Q: What does SevenNet-l3i5 (machine-learned potential) give for Lu4AlNbO10 (Cc) (-1.2% biaxial strain in the (100) plane)?
A: The energy relative to the unstrained cell is 1.853 meV/atom and the mean in-plane stress, positive in tension is -1.753 GPa.

Q: What does HSE06@PBE give for hexagonal Tl$_3$Br$_2$I (P$\bar{6}$m2) (+1% uniaxial strain along [0001])?
A: The calculated smallest direct gap is 2.226 eV.

Q: What does EAM (force field) give for rhombohedral Ni$_2$Al$_5$ (R$\bar{3}$m) (-0.8% biaxial strain in the (0001) plane)?
A: The volume is 13.7 Å³ per atom.

Task: estimate the PBE+U result for monoclinic FeZnS$_3$O$_8$ (C2).
Answer: calculated gap between filled and empty bands at the mesh's k-points, which can be wider than the band gap (0 if under 0.1 eV) 2.46 eV

Task: estimate the r2SCAN0 result for Bi2TeSe (P3m1) (+0.5% uniaxial strain along [11-20]) (remark: doubtful: the step to a band edge, which was taken from another method's bands, may not hold here).
Answer: calculated smallest direct gap 0.838 eV

Q: What does MACE-MPA-0 (machine-learned potential) give for hexagonal ordered W$_{0.5}$Mo$_{0.5}$Ru$_3$ (P$\bar{6}$m2)?
A: The lowest optical phonon at the zone centre (negative if imaginary) is 99.15 cm⁻¹.

Task: estimate the PET-OMat-S (machine-learned potential) result for trigonal TiTaNbC$_3$ (P$\bar{3}$m1) (P-3m1 order with 33% unlike pairs).
Answer: formation energy -0.71 eV per atom

Task: estimate the PBE0@PBE result for rhombohedral CaGa$_2$ZrO$_6$ (R32).
Answer: calculated band gap 6.10 eV

Q: What does DFT-PBE give for Ca3SiGe5 (R3)?
A: The lattice constant a is 6.984 Å, the lattice constant c is 14.96 Å, the density is 4.031 g/cm³, the mean distance to the nearest neighbour is 2.693 Å, the shortest distance from Ge to its first shell of neighbours is 2.491 Å and the longest distance from Ge to its first shell of neighbours is 2.574 Å.

Task: estimate the DFT-PBEsol result for rhombohedral ordered AlP$_{0.5}$Sb$_{0.5}$ (R3m) (+1.2% shear strain between [1-100] and [11-20]).
Answer: hole mass (harmonic mean over directions) 0.229 m_e, energy relative to the unstrained cell 0.578 meV/atom and shear stress 0.464 GPa

Q: What does DFT (LDA) give for rock-salt SnSb (Fm-3m) (+1% uniaxial strain along [111]) (remark: doubtful: the k-mesh, or the interpolation on it, may be too coarse)?
A: The density of states within about 0.2 eV of the Fermi level is 0.420 states/eV per atom and the mean Fermi velocity is 14.02 10⁵ m/s.

Q: What does DFT-PBE give for K2ReF4Cl2 (P4/mmm) (remark: doubtful)?
A: The density of states within about 0.2 eV of the Fermi level is 0.367 states/eV per atom.

Task: estimate the MACE-MPA-0 (machine-learned potential) result for orthorhombic HfTa$_2$NbO$_8$ (Imm2) (-3% uniaxial strain along [010]).
Answer: volume 12.2 Å³ per atom

Task: estimate the RPBE result for a two-dimensional crystal of ordered Hf$_{0.6}$Zr$_{0.4}$S$_2$ (+1.5% uniaxial strain along a shortest lattice vector, other dimensions held) (remark: doubtful).
Answer: electron effective mass 0.56 electron masses

Task: estimate the MS2 result for trigonal ordered Ga$_{0.5}$Al$_{0.5}$N (P3m1) (+2% uniaxial strain along [0001]).
Answer: volume 11.3 Å³ per atom

Q: What does DFT-PBE give for rhombohedral Ni$_3$SO$_6$ (R3) (+1.5% biaxial strain in the (0001) plane) (remark: not the ground state)?
A: The lattice constant a is 5.025 Å, the lattice constant c is 13.35 Å, the density is 5.191 g/cm³, the mean distance to the nearest neighbour is 1.815 Å, the shortest distance from S to its first shell of neighbours is 1.636 Å and the longest distance from S to its first shell of neighbours is 1.867 Å.

Task: estimate the DFT (r2SCAN) result for orthorhombic Sr$_2$Cu$_3$InO$_7$ (Pmmm).
Answer: density of states within about 0.4 eV of the Fermi level 0.226 states/eV per atom

Task: estimate the DFT-PBEsol result for ZrN (Fm-3m) (on the lattice of TiN).
Answer: mean distance to the nearest neighbour 2.105 Å and mean distance from the Zr site to its 6 nearest neighbours 2.105 Å

Q: What does DFT-PBE give for orthorhombic CsTlClF$_2$ (Imm2) (remark: without LO-TO splitting)?
A: The highest zone-center phonon is 355 cm⁻¹.

Task: estimate the DFT (LDA) result for rhombohedral NiPt (R$\bar{3}$m) (+1.2% uniaxial strain along [0001]).
Answer: magnetic moment 0.45 μB per atom
Experimentally, unstrained Ni0.5Pt0.5 (alloy, Fm-3m) has a saturation moment per atom of 0.22 μB (average moment per atom).

Task: estimate the PBE+D4 result for hexagonal Au$_4$In (P$\bar{6}$m2).
Answer: density of states within about 0.2 eV of the Fermi level 0.281 states/eV per atom

Task: estimate the DFT-PBE result for hexagonal Ba$_4$OBr$_6$ (P6$_3$mc) (-2.25% uniaxial strain along [0001]).
Answer: calculated band gap 4.17 eV

Task: estimate the DFT (r2SCAN) result for tetragonal SnCdS$_2$ (P4/mmm).
Answer: volume 22.3 Å³ per atom

Q: What does DFT-PBE give for Hf5SiN8 (I-4)?
A: The hole mass (harmonic mean over directions) is 1.426 m_e.